First-principles data

formula	symmetry	system	experimental value	theory	remark	result
Mg₂Ge	Pnma	-1.6% biaxial strain in the (001) plane	-	CHGNet 0.3.0 (machine-learned potential)	-	V/N 20.3 Å³/atom
CuTe	P42/mnm	-	CuTe (Pmmn): formation enthalpy -23.6 kJ/mol (powder, 298 K, emf)	rMS-RPBEl	doubtful: it includes the strain energy of another functional's geometry	E_form 0.01 eV atom⁻¹
Al₄AgLi₃O₈	R-3m	-	-	r2SCAN meta-GGA	-	V/N 10.1 Å³/atom
C14H20CuF12N2O2	P2/c	at 1.5 GPa	-	DFT-LDA	-	net spin moment 0.02 μB per atom
Sc2Ti2ReAl3	I-4m2	-	-	DFT (PBEsol)	-	V/N 16.6 Å³/atom
CoAgRu	Pmm2	-	-	r2SCAN meta-GGA	-	V/N 14.2 Å³/atom
AlCu₂Eu	R-3m	-	-	DFT (PBEsol)	-	V/N 19.0 Å³/atom
BNH₅I	Cmc2₁	-	-	HSE06+BSE	-	median optical transition energy 7.292 eV
Pb₆SSeTe₄	Cm	-	-	DFT (PBEsol)	-	E_form -0.42 eV atom⁻¹
ilmenite-type MgGeO₃	-	-0.5% uniaxial strain along [1-100]	unstrained MgGeO3 (R-3): volume 9.67 Å³/atom (diffraction)	DFT (PBEsol)	-	V/N 9.8 Å³/atom
Al₃IrTa₂	P6₃/mmc	-	-	PET-MAD-S 1.6 (machine-learned potential)	-	c44 94.46 GPa; VRH Poisson's ratio 0.251; isotropic aggregate V_P 5.099 km s⁻¹; isotropic aggregate V_S 2.939 km s⁻¹; Debye temperature Θ_D from the average sound velocity 391.2 K
Pd₆BBi₂	Fm-3m	-	-	r2SCAN meta-GGA	-	E_form -0.23 eV atom⁻¹